crystal	symmetry	case	theory	remark	result	measured
HfZrCN	P3m1	2 + 2 superlattice	PET-MAD-S 1.6 (machine-learned potential)	-	volume per atom 12.4 Å³/atom	-
Ga2PAs	Pmn21	-	DFT-PBE	-	electron band mass 0.05 m₀	-
ZnCdSe2	P63mc	-	DFT-PBE	-	computed band-gap energy 0.60 eV	ZnCdSe2 (alloy, F-43m): band gap = 2.1 eV (experimental value quoted from Adachi's 2009 compilation)
HfSTe	-	2D sheet, double layer, interlayer rotation 180°, Te–Te eclipsed across the interface	PBE+D3(BJ)	-	DOS within ~0.2 eV of EF 0.225 states/eV per atom; binding energy per unit area between the two layers 0.397 J m-2	-
InYAg2Te4	P2221	2/2 superlattice	DFT-PBE	-	electron band mass 0.17 m₀	-
Rh2YLaAs2	Imm2	1/1 superlattice	PET-OMat-S (machine-learned potential)	-	bulk modulus K 107 GPa	-
Zn2HgCdS2Se2	P3m1	2/2 superlattice	Stillinger-Weber (force field)	-	volume per atom 23.9 Å³/atom	-
CrZrN2	P4/mmm	-	TPSS	-	total magnetic moment per atom 0.73 μ_B/atom	-
FeB (iron monoboride)	Cmcm	-	PET-OMat-S (machine-learned potential)	-	formation enthalpy -0.38 eV atom⁻¹	FeB (Pnma): formation enthalpy = -71.13 kJ/mol (298 K)
NbTaY2O8	P-4m2	1/1 superlattice	DFT-PBEsol	-	hole effective mass (harmonic mean over directions) 2.721 m₀	-
TlGaSeTe	R3m	-	DFT (LDA)	doubtful: it includes the strain energy of another functional's geometry	formation enthalpy -0.17 eV atom⁻¹	-
SnCsClIBr	P4/mmm	2/2 superlattice	DFT-PBE	-	formation enthalpy -1.27 eV atom⁻¹	-
Al2Tl2SSe3	P3m1	-	r2SCAN+D4	doubtful: it includes the strain energy of another functional's geometry	formation enthalpy -0.54 eV atom⁻¹	-
Nb2VTaAs2P2	Pmm2	1/1 superlattice	PW91	doubtful: it includes the strain energy of another functional's geometry	formation enthalpy -0.75 eV atom⁻¹	-
Pt2La2SiGe	Imm2	1/1 superlattice	PET-OMat-S (machine-learned potential)	-	volume per atom 22.9 Å³/atom	-
MoSTe	-	2D sheet, two monolayers in the same orientation, tellurium above molybdenum	r2SCAN+D3(BJ)	doubtful	workfunction 5.99 eV	-
CrNbTiN3	P-3m1	-	DFT-PBEsol	-	cell length a 3.006 Å; unit-cell edge length c 14.49 Å; ρ_calc 6.879 g cm⁻³; average nearest-neighbor distance 2.088 Å; average bond length from Nb to its 6 closest atoms 2.175 Å	-
PbSiSnGe	Pm	2/2 superlattice	DFT-PBEsol	-	DOS within ~0.4 eV of EF 0.200 states/eV per atom	-
In2Te3	-	sheet, two layers, turned 180°, Te over Te	DFT (LDA)	-	DOS within ~0.2 eV of EF 0.466 states/eV per atom	-
Pt2SeTe	-	2D sheet, bilayer, one layer rotated by 180°, Se directly above Te	PBE+D3(BJ)	-	DOS within ~0.2 eV of EF 0.452 states/eV per atom; binding energy per unit area between the two layers 0.686 J m-2	-
GaAlB4N6	Pm	1/1 superlattice	DFT-PBEsol	-	volume per atom 7.5 Å³/atom	-
bulk Janus 3R-MoSSe	-	-	PET-OMat-S+D3(BJ) (machine-learned potential)	-	stiffness matrix element C44 15.26 GPa; Hill-averaged Poisson ratio 0.250	-
ZrS2 (zirconium disulfide)	-	2D sheet	DFT (LDA)	-	formation enthalpy -1.66 eV atom⁻¹	-
Al4Cu2NiCo	P4/mmm	1/1 superlattice	PET-OMat-S (machine-learned potential)	-	volume per atom 12.5 Å³/atom	-